DFT results

- InGa3Sb4 (P3m1): DFT (PBE) lowest Γ-point phonon frequency excluding acoustic modes (imaginary reported as negative) 46.97 cm^-1
- NbMnLi2O4 (Imma, no. 74): DFT (PBE) net magnetic moment μ 0.59 μ_B/atom
- Zn3CdS2Te2 (Cmm2, no. 35), (010) in-plane biaxial strain of +2%: DFT (PBE) calculated energy band gap 0.73 eV
- B3NP2 (Imm2, no. 44), (100) in-plane biaxial strain of +2%: GFN1-xTB (tight binding) hole effective mass (harmonic mean over directions) 0.328 mₑ, energy difference ΔE with respect to the unstrained lattice 12.75 meV atom⁻¹, mean in-plane normal stress in the tension-positive convention 10.13 GPa
- cubic SrTiO3 (Pm-3m): vdW-DF lowest Γ-point phonon frequency excluding acoustic modes (imaginary reported as negative) -162.5 cm^-1
- Hg4SSe3 (Pm, no. 6): DFT (PBEsol) volume 28.1 Å3/atom
- MoCo2 (Fd-3m): DFT (LDA) net magnetic moment μ 0.00 μ_B/atom
- Ag3CsO2 (P-3m1, no. 164): SevenNet-l3i5 (machine-learned potential) volume 26.2 Å3/atom
- MoNbS2Se2 (R3m, no. 160): rev-vdW-DF2 density of states within about 0.2 eV of the Fermi energy 0.457 states/eV per atom
- Ti2CaO4 (Cmcm, no. 63), [010] axis strained uniaxially by -1.6%: GFN1-xTB (tight binding) volume 7.3 Å3/atom [experimental value: unstrained Ti2CaO4 (Cmcm): volume = 10.87 Å³/atom (diffraction)]
- Eu5AgSn3 (P63/mcm): PBE+U net magnetic moment μ 4.04 μ_B/atom
- Sn2HfTiO6 (I4mm): DFT (PBEsol) lowest Γ-point phonon frequency excluding acoustic modes (imaginary reported as negative) -80.13 cm^-1, direction-averaged optical dielectric constant 7.000, static refractive index n(0) averaged over directions 2.646, ne − no -0.055
- FeB-type NiY (Pnma, no. 62), (001) in-plane biaxial strain of +0.8%: MACE-MPA-0 (machine-learned potential) volume 20.4 Å3/atom [experimental value: unstrained NiY (Pnma): volume = 20.34 Å³/atom (diffraction)]
- AlCd3 (P4/mmm, no. 123): PBE+SOC calculated energy band gap 0.00 eV
- Os2LiCs2O6 (R-3, no. 148): DFT (PBE) density ρ 4.206 g/cm³, mean NN distance 2.176 Å, unit-cell parameter a 5.366 Å, unit cell dimension c 35.59 Å, avg. NN distance at the Cs site (11 neighbors) 3.775 Å
- GaInSe2, sheet, isotropic in-plane strain of +1.2%: HSE06@PBE (remark: doubtful) E_vac − E_CBM 4.23 eV